Calculated properties

When NbRh (P4/mmm) at ambient pressure is measured, the volume is 15.38 Å³/atom (diffraction). At the DFT (r2SCAN) level, NbRh (P2/m) (at 3 GPa) shows an average volume per atom of 15.5 A^3/atom.

According to DFT (PBEsol), BaMgSiSn2 (I-4m2) (same cell size and shape as BaMgGaSn2) has a DOS within ~0.2 eV of EF of 0.326 states/eV per atom.

According to MACE-MPA-0 (machine-learned potential), PtIrSr2CN (F222) (remark: doubtful: the cell and its end members may not have kept one structure) has a formation energy referenced to the Pmmm phases of Sr2IrPtN2 and Sr2IrPtC2 of -44.24 meV per atom.

According to r2SCAN+D4, Bi3SbSeTe5 (Cm) has a directional harmonic mean hole mass ⟨1/mh*⟩⁻¹ of 0.201 mₑ and a formation energy referenced to the C2/m phases of Sb4SeTe5 and Bi4SeTe5 of 3.642 meV per atom.

According to SG4, Ag2HgGeTe4 (I-4) (+1.5% biaxial strain in the (001) plane) has a lowest optical phonon frequency at Γ (imaginary shown as negative) of 18.36 1/cm.

At the DFT (PBEsol) level, LaEu3Po4 (Pm-3m) shows a bulk modulus B of 41 GPa.

At the HSE06+D3(BJ) level, Ba2GeI6 (R-3m) shows a calculated band-gap energy of 2.10 eV.

In the lab, Cu2ZnSiS4 (wurtz-stannite, Pmn21) at ambient pressure shows a band gap of 2.99 eV (indirect, E perpendicular to c, extrapolated to 0 K). According to LDA+U, orthorhombic copper zinc silicon sulfide (under 10 GPa) has a calculated band-gap energy of 2.06 eV.

According to HSE06+D3, cubic strontium chloride (ε_[110] = -0.8%, uniaxial) has a lowest optical phonon frequency at Γ (imaginary shown as negative) of 136.0 1/cm.

According to SCAN, Ga2Pt3Sr (P6/mmm) has a DOS within ~0.2 eV of EF of 0.255 states/eV per atom.

At the DFT (PBEsol) level, Ca3Cu2Zn2P4 (P-3m1) (-4.5% uniaxial strain along [0001]) shows a ΔE vs. the undeformed cell of 10.98 meV per atom and a uniaxial stress (tension positive) of -4.419 GPa.

At the DFT (PBEsol) level, Ba3Sb2O8 (R-3m) (+2.4% biaxial strain in (0001), no Poisson relaxation) (remark: without LO-TO splitting) shows a maximum zone-center phonon frequency (no LO-TO splitting) of 738 1/cm.